Simulation summary

Compound, Space group, System, lab value, Method, Result
MoS3, P21/m, -, MoS3 (phase not stated): formation enthalpy = -257.3 kJ/mol (298 K), r2SCAN+rVV10, E_form -0.45 eV per atom
2H-Al2GaInN4 film 7 microns thick doped at 1 x 10^16 cm^-3, -, -, -, DFT-PBEsol, mixing enthalpy ΔH_mix relative to the binaries 67.5 meV per atom
"Si: the Si(001) surface with 1 Ge, 1 P and 3 H added, structure e02e2a", -, -, -, our DFT code (PBEsol), energy relative to the starting structure -0.57 eV
ThTiSb, "I4/mmm, #139", no spin, -, r2SCAN+rVV10, V/N 25.0 Å³/atom
Cu2ZnHfTe4, "P-42m, #111", -, -, r2SCAN+rVV10, crystallographic density D_x 6.71 g/cm^3; signed distance to the hull of all other phases (positive above) 50 meV per atom; cohesive energy (E_coh) 3.82 eV per atom
CaLu2S4, "Imma, #74", -, CaLu2S4 (Pnma): volume = 22.62 Å³/atom (diffraction), DFT-r2SCAN, V/N 24.0 Å³/atom
βII-lithium orthovanadate, -, -, -, DD-RSH-CAM, calculated excess of the smallest direct bandgap over the fundamental bandgap at the DD-RSH-CAM level 0.07 eV
Cs3(HF2)2I, "Amm2, #38", -, -, DFT-HSE06, calculated E_g^dir 4.55 eV
alpha-cesium chloride, -, -, band gap = 8.1 eV, r2SCAN+rVV10, calculated E_g^dir 5.81 eV
La2CeO4S, R-3m, -, -, "PBEsol, Reuss's bound at 300 K", Reuss lower bound on the bulk modulus at T = 300 K from GGA-PBEsol 121 GPa
"MoS2, doped with 10^15.7 cm⁻³ Ta, grown at 675 °C with anion share 1", -, -, -, VASP (PBEsol with hybrid band edges), log10 of the free hole concentration p in cm⁻³ 15.46; log10 of the solubility limit in cm⁻³ 20.03; thermodynamic supersaturation -1.26 eV
CaPd2In, "Fm-3m, #225", (110) face, -, DFT-PBE, vacuum work function 3.37 eV